We ran SCAN+rVV10 on CrWN2 (Pmm2) and found that its formation energy is -0.34 eV per atom. When CoAg7 (Fmmm) is calculated with HSE06 hybrid DFT, the DOS near E$_F$ (about ±0.4 eV) is 0.254 states/eV per atom and the largest single-site spin moment (m$_{max}$) is 2.071 Bohr magnetons. We ran SCAN on Se$_6$Sn$_2$Te (P$\bar{3}$1m, no. 162) and found that its conduction-band effective mass is 0.43 m0. We ran GGA-PBEsol on Ru$_6$SiZn (P4/mmm, no. 123) and found that its average volume per atom is 13.2 Å³ per atom. Experimentally, C2HgN2S2 (C2/m) at ambient pressure has a highest zone-centre phonon of 2112 cm⁻¹ (Raman spectroscopy). We ran rVV10 on C$_2$HgN$_2$S$_2$ (C2/m, no. 12) (at 1.5 GPa) (remark: without LO-TO splitting) and found that its maximum zone-center phonon frequency (no LO-TO splitting) is 2063 1/cm. We ran GGA-PBEsol on CuGeSb (P2$_1$3, no. 198) and found that its DOS near E$_F$ (about ±0.4 eV) is 0.461 states/eV per atom. We ran r²SCAN+D4+SOC on Fr2NaInF6 (Fm-3m) and found that its average volume per atom is 18.1 Å³ per atom. When CuPdSc$_2$ (Fm$\bar{3}$m, no. 225) (on the lattice of PdCuAl2) is calculated with GGA-PBEsol (remark: without LO-TO splitting), the maximum zone-center phonon frequency (no LO-TO splitting) is 320 1/cm. When La$_4$P$_3$Se (I4/mmm, no. 139) is calculated with SevenNet-0 (machine-learned potential), the elastic constant C$_{44}$ is 22.10 GPa, the Hill-averaged Poisson ratio is 0.306, the longitudinal sound velocity v$_l$ (polycrystalline) is 4.526 km/s, the S-wave velocity of the polycrystalline material is 2.390 km/s and the θ$_D$ from the mean sound velocity is 262.4 K. When CuInZr$_6$ (Pm$\bar{3}$, no. 200) is calculated with PET-MAD-S 1.6 (machine-learned potential), the average volume per atom is 21.3 Å³ per atom. We ran DFT-LDA on ordered Mg$_{0.5}$Hg$_{0.5}$Se$_{0.75}$Te$_{0.25}$ (P3m1, no. 156) (+2% biaxial strain in the (0001) plane) and found that its average volume per atom is 29.3 Å³ per atom. When CuNi$_2$Sn (I4/mmm, no. 139) (+2% biaxial strain in the (001) plane) is calculated with DFT-LDA, the lowest q = 0 optical phonon frequency ν$_{opt}$ (minus sign if imaginary) is 154.8 1/cm. We ran vdW-DF3-opt2 on As$_3$Bi$_4$Ga$_2$In$_5$ (R3m, no. 160) (on the lattice of In5Ga2As3Sb4) and found that its DOS near E$_F$ (about ±0.4 eV) is 0.132 states/eV per atom. When Ba$_3$HfO$_9$Sn$_2$ (P$\bar{3}$m1, no. 164) is calculated with PET-MAD-S 1.6 (machine-learned potential), the VRH shear modulus G is 103.9 GPa, the E$_{VRH}$ is 255.5 GPa, the elastic constant C$_{11}$ is 293.7 GPa, the elastic constant C$_{12}$ is 86.85 GPa, the elastic constant C$_{13}$ is 91.33 GPa and the elastic constant C$_{33}$ is 289.1 GPa. We ran GGA-PBEsol on ordered Mg$_{0.5}$Zn$_{0.5}$S (P$\bar{4}$m2, no. 115) and found that its total-energy difference E − E_R3m is -3.78 meV atom⁻¹. We ran MACE-MPA-0 (machine-learned potential) on BaIrO$_6$Pd (P312, no. 149) and found that its elastic constant C$_{44}$ is 25.98 GPa, its Hill-averaged Poisson ratio is 0.354, its longitudinal sound velocity v$_l$ (polycrystalline) is 4.423 km/s, its S-wave velocity of the polycrystalline material is 2.103 km/s and its θ$_D$ from the mean sound velocity is 280.5 K. We ran PET-OMAD-S (machine-learned potential) on LaSe$_2$Y (P4/mmm, no. 123) and found that its VRH shear modulus G is 22.83 GPa, its E$_{VRH}$ is 62.43 GPa, its highest Γ-point phonon frequency of the simulation cell is 205.0 1/cm, its alloy formation enthalpy from the Fm$\bar{3}$m parent compounds LaSe and YSe is 31.26 meV atom⁻¹ and its Hill-averaged Poisson ratio is 0.367. When HfK$_2$PbTe$_4$ (P2/m, no. 10) (at 1 GPa) is calculated with HSE06 hybrid DFT, the lowest q = 0 optical phonon frequency ν$_{opt}$ (minus sign if imaginary) is 37.83 1/cm. When Cd$_2$Sc (P6/mmm, no. 191) (on the lattice of ScZn2) is calculated with GGA-PBEsol, the average nearest-neighbor distance is 2.629 Å and the mean distance between the cadmium site and the 3 closest atoms is 2.477 Å. We ran GGA-PBEsol on Ag4IrCu (I422) (on the lattice of Mg4IrCu) and found that its ρ$_0$ × λ (∥ c) is 19.20 10⁻¹⁶ Ω m². We ran r2SCAN meta-GGA on BV$_2$ (I4/mcm, no. 140) and found that its crystallographic density D$_x$ is 5.996 g cm⁻³, its average nearest-neighbor distance is 2.249 Å, its cell length a is 5.326 Å, its length of lattice vector c is 4.400 Å and its average distance from V to its 15 nearest neighbors is 2.612 Å. We ran HSE06 hybrid DFT on AuBiKRb (Ama2, no. 40) and found that its S-wave velocity of the polycrystalline material is 1.053 km/s and its θ$_D$ from the mean sound velocity is 104.0 K. We ran r2SCAN meta-GGA on Ba$_3$Cl$_2$IP$_3$Sr$_3$ (Cm, no. 8) and found that its crystallographic density D$_x$ is 3.860 g cm⁻³, its average nearest-neighbor distance is 3.112 Å, its cell length a is 7.932 Å, its unit cell dimension b is 13.74 Å, its length of lattice vector c is 8.069 Å and its ∠(a, c) of the conventional cell is 109.1 °. Experimentally, unstrained BN (F-43m) has a volume of 5.91 Å³/atom (diffraction). When BN (F-43m) (-2.4% uniaxial strain along [001]) is calculated with PET-MAD-S 1.6 (machine-learned potential), the average volume per atom is 5.8 Å³ per atom. We ran r²SCAN+rVV10 on SrNiSiN (P4/nmm) and found that its average volume per atom is 15.3 Å³ per atom. When Li$_7$O$_6$Ta (R3, no. 146) (-1.2% uniaxial strain along [0001]) is calculated with r2SCAN meta-GGA, the static ε$_r$ is 12.1. When rock-salt TiC (Fm-3m) (+1.5% uniaxial strain along [110], other dimensions held) is calculated with GFN1-xTB (tight binding), the energy difference ΔE with respect to the unstrained lattice is 3.098 meV atom⁻¹ and the stress along the uniaxial loading direction (positive for tension) is 6.517 GPa. We ran LAK on ScAlWO6 (P312) and found that its directionally averaged hole effective mass (harmonic mean) is 1.805 m0. We ran GGA-PBEsol on Ba2Mg2Sb2O (P63/mmc) and found that its average volume per atom is 27.8 Å³ per atom. When Ta4NiIr7 (C2/m) (+2% biaxial strain in the (001) plane) is calculated with PET-OMat-S (machine-learned potential) (remark: without LO-TO splitting), the maximum zone-center phonon frequency (no LO-TO splitting) is 186 1/cm. We ran GGA-PBEsol on N$_2$Sc$_2$Zr (R$\bar{3}$m, no. 166) (remark: without LO-TO splitting) and found that its maximum zone-center phonon frequency (no LO-TO splitting) is 525 1/cm. When CdMnTe2 (Pmm2) is calculated with optB88-vdW+U (remark: not the ground state), the largest single-site spin moment (m$_{max}$) is 4.607 Bohr magnetons.